monoclinic WSnS$_{2}$Se$_{2}$ in P2/m / optB88-vdW / V/N 23 A^3/atom
tetragonal NiCoRuSi$_{6}$ in I4mm / MACE-MPA-0 (machine-learned potential) / elastic modulus C$_{44}$ 70.69 GPa
cubic MoOS in F-43m, +5.4% shear strain between [001] and [110] / LDA / net magnetic moment μ 0.7 μB/atom
Ge$_{2}$PtS$_{3}$Se$_{3}$, sheet / HSE06@PBE (remark: doubtful) / CBM depth below vacuum 4.8 eV
h-BN, +1.5% biaxial strain in the (0001) plane / vdW-DF / effective mass of electrons 0.53 m0
orthorhombic SnNa$_{2}$O$_{2}$ in P2$_{1}$2$_{1}$2$_{1}$ / SevenNet-l3i5+D3(BJ) (machine-learned potential) / ΔH$_{f}$ -1.5 eV/atom
NbMoReWS8 in Pmm2, +1% biaxial strain in the (010) plane / r²SCAN+D3(BJ) / V/N 18 A^3/atom
MgTiO3 in P4mm / LDA+U / calculated lowest direct bandgap 3.744 eV; vs experiment: MgTiO3 (R-3): band gap = 3.7 eV (298 K)
Pb3Si5 in R3m / PET-OMAD-S (machine-learned potential) / bulk modulus 53 GPa
cubic PbCsBr$_{3}$ / GW (G₀W₀@LDA) / calculated lowest direct bandgap 2.796 eV
AlAgMo₃Nb₃ in Pmm2 / GGA-PBEsol / V/N 16 A^3/atom
hexagonal V$_{2}$CuAuSe$_{4}$ in P-6m2, at 5 GPa / GGA-PBEsol / DOS within ~0.2 eV of E$_{F}$ 0.434 states/eV per atom
1T-TiSe2 in P-3m1 / optB88-vdW / min. optical phonon freq. at Γ (imag. as negative) 120.3 cm⁻¹
CuAlCr4S8 in F-43m / r²SCAN / maximum local spin moment 2.760 Bohr magnetons; vs experiment: ordered moment = 2.2 μB (for Cr, 2 K, powder neutron diffraction)
orthorhombic SnSi$_{3}$C$_{2}$Ge$_{2}$ in Pmm2, +1.6% biaxial strain in the (001) plane / LDA / calculated E$_{g}$ 0.0 eV
trigonal AlGaScN$_{3}$ in P3m1 / MACE-MPA-0+D3(BJ) (machine-learned potential) / ΔH$_{f}$ -1.2 eV/atom
GeIn2S2Te2 in R3m / rev-vdW-DF2 / ΔH$_{f}$ -0.2 eV/atom
SnGeS2 in Pmn21, +3% shear strain between [001] and [010] / rev-vdW-DF2 / hole effective mass (harmonic mean over directions) 0.341 m0 / strain energy 1.528 meV per atom / shear stress 0.715 GPa
SnZrSSe$_{3}$, sheet / r²SCAN / calculated E$_{g}$ 0.0 eV
tetragonal MgGeO$_{2}$ in P4mm / rev-vdW-DF2 / ΔH$_{f}$ -1.8 eV/atom
hexagonal Cu$_{10}$ScSr in P6/mmm / LDA / DOS within ~0.4 eV of E$_{F}$ 0.508 states/eV per atom
orthorhombic SnHfO$_{4}$ in Cmmm, +1.6% biaxial strain in the (100) plane / GW (G₀W₀@PBE) / calculated E$_{g}$ 3.5 eV
monoclinic ordered W$_{0.5}$Mo$_{0.5}$N in Cc / MACE-MPA-0 (machine-learned potential) (remark: doubtful; without LO-TO splitting) / ω$_{max}$(Γ) 660 cm⁻¹
triclinic Pt$_{8}$MoHf in P-1, +2.4% uniaxial strain along [001], other dimensions held / GGA-PBEsol / average nearest-neighbor distance ⟨d$_{NN}$⟩ 2.750 Å / shortest Mo nearest-neighbour distance 2.756 Å / longest center-to-vertex distance in the Mo coordination polyhedron 2.824 Å